Calculated properties

Formula & Symmetry & Case & Theory & Result & experiment \\
\hline
TiSi$_3$O$_8$ & No. 166 & ordered R$\bar{3}$m structure with 38% unlike-atom pairs & PBEsol & density 1.920 g cm⁻³; mean nearest-neighbour (NN) spacing 1.637 angstrom; a 5.382 angstrom; c-axis length 53.80 angstrom & - \\
β-SnF$_2$ & - & - & rev-vdW-DF2 & density 5.023 g cm⁻³; mean nearest-neighbour (NN) spacing 2.147 angstrom; a 4.672 angstrom; b lattice parameter 5.382 angstrom; c-axis length 8.240 angstrom; mean bond length between the Sn site and its 2 nearest neighbours 2.150 angstrom & a = 4.989, b = 5.139, c = 8.478 Å (diffraction, on the paper's own axes); SnF2 (monoclinic, C2/c): density 4.875 g/cm³ (single crystal, 293 K, X-ray) \\